Computed values

DFT (PBEsol) run on triclinic In₆AsP₃Sb₂ in P1, #1 finished: θD from the mean sound velocity = 242.4 K
PET-MAD-S 1.6+D3(BJ) (machine-learned potential) run on CH5NO2 in Pc (remark: without LO-TO splitting) finished: ω_max(Γ) = 3243 cm⁻¹
DFT (r2SCAN) run on Cu3Au-type Pt₃Cd finished: electron-phonon resistivity at 300 K = 12.8 micro-ohm cm
HSE06+D3(BJ) run on InSe3 in P1 finished: calculated band gap Eg = 1.44 eV
PBEsol+D3(BJ) run on CaB2O4 in Cccm (remark: doubtful: it includes the strain energy of another functional's geometry) finished: E_form = -2.79 eV atom⁻¹; vs measured: CaB2O4 (Pbcn): formation enthalpy = -2031 kJ/mol (298 K)
DFT (LDA) run on rhombohedral Ir₃Au in R3̄m, #166 finished: min. optical phonon freq. at Γ (imag. as negative) = 58.83 cm⁻¹
hybrid DFT (HSE06) run on monoclinic CaLaZnTaO₆ in Cm, #8 finished: E_form = -2.95 eV atom⁻¹
PET-MAD-S 1.6 (machine-learned potential) run on tetragonal NbMoRhAl in P4mm, #99 (remark: doubtful: the cell is unstable against strain in DFT) finished: K0 = 187 GPa
AM05 run on orthorhombic FePt₃B₂ in Fmm2, #42, same cell size and shape as FeNi₃B₂ finished: mean density of states in a window of roughly ±0.2 eV centred on EF = 0.496 states/eV per atom, spin polarization near EF = 12.62 %, largest local spin magnetic moment μ_spin = 0.333 μ_B
r2SCAN+rVV10 run on trigonal Mg₃ZnSi₂O₈ in P3̄m1, #164 finished: electron effective mass = 0.41 m₀
DFT (PBEsol) run on Ca2BiTaO6 in R-3 finished: average volume per atom = 13.9 Å3/atom
GW (G₀W₀@r2SCAN) run on Cd2SnO4 in Pbam, +1.2% biaxial strain in the (100) plane finished: calculated lowest direct band-gap energy E_dir = 1.658 eV
rSCAN run on Hf3Sn in Pm-3m finished: average volume per atom = 21.5 Å3/atom
DFT (r2SCAN) run on orthorhombic SrMoO₄ (strontium molybdate) in Cmcm, #63 (remark: without LO-TO splitting) finished: ω_max(Γ) = 924 cm⁻¹; vs measured: SrMoO4 (I41/a): highest zone-centre phonon = 887 cm⁻¹ (powder, Raman)
PBEsol+D3(BJ)-ATM run on orthorhombic BaSr₂CaTe₄ in Cmmm, #65 finished: hole effective mass (harmonic mean over directions) = 0.317 m₀, GH = 23.04 GPa, isotropic Young's modulus in the Voigt–Reuss–Hill (VRH) scheme = 57.91 GPa, Γ-point frequency of the computational cell's topmost phonon branch = 188.0 cm⁻¹, mixing energy relative to Ba₃CaTe₄ and Sr₃CaTe₄ in the Cmmm structure = -6.285 meV atom⁻¹, νH = 0.257
DFT (PBEsol) run on trigonal Hf₂TaC₃ in P3̄m1, #164 finished: elastic stiffness constant C33 = 534.3 GPa, elastic stiffness constant C44 = 232.1 GPa, νH = 0.196, longitudinal sound velocity vl (polycrystalline) = 6.467 km s⁻¹, S-wave velocity of the polycrystalline material = 3.975 km s⁻¹, θD from the mean sound velocity = 574.5 K
DFT (PBEsol) run on tetragonal Cu₃AsTe₄ in I4̄2m, #121, uniaxial strain ε = +1% along [100] (remark: metallic, and in good metals electrons carry most of the heat; the lattice part leaves out scattering by electrons, so may be too high) finished: min. optical phonon freq. at Γ (imag. as negative) = 53.16 cm⁻¹, average lattice thermal conductivity at 300 K = 5.914 W m⁻¹ K⁻¹, phonon thermal conductivity κph in the plane normal to c at 300 K = 6.300 W m⁻¹ K⁻¹, c-axis lattice thermal conductivity at 300 K = 5.143 W m⁻¹ K⁻¹, average κL at 300 K (isotopically pure) = 6.013 W m⁻¹ K⁻¹; vs measured: unstrained Cu3AsTe4 (phase not stated): thermal conductivity = 5.9 W/(m K) (300 K)
hybrid DFT (HSE06) run on hexagonal Rb₃P (rubidium phosphide) in P6₃/mmc, #194 finished: calculated lowest direct band-gap energy E_dir = 0.607 eV
DFT (PBEsol) run on AgTaCl6 in R-3, +1.5% biaxial strain in the (0001) plane finished: average volume per atom = 24.7 Å3/atom
DFT (r2SCAN) run on tetragonal Ti₄NbCo₅ in P4/mmm, #123 finished: mean density of states in a window of roughly ±0.2 eV centred on EF = 0.574 states/eV per atom, spin polarization near EF = 62.75 %, largest local spin magnetic moment μ_spin = 1.562 μ_B
hybrid DFT (HSE06) run on α-beryllium sulfate finished: calculated band gap Eg = 8.99 eV
r2SCAN+D4 run on orthorhombic CaCdHgF₆ in Imm2, #44 finished: electron effective mass = 0.51 m₀
r2SCAN+D3(BJ) run on cubic NS₂ in Im3̄, #204 finished: min. optical phonon freq. at Γ (imag. as negative) = 41.37 cm⁻¹
r2SCAN+D3(BJ)+SOC run on tetragonal BaCa₄Cd in P4/mmm, #123, ε_biax = +3% in the (001) plane, all other strains zero finished: mean density of states in a window of roughly ±0.2 eV centred on EF = 1.009 states/eV per atom, energy relative to the unstrained structure = 9.255 meV atom⁻¹, average in-plane stress (tensile positive) = 1.159 GPa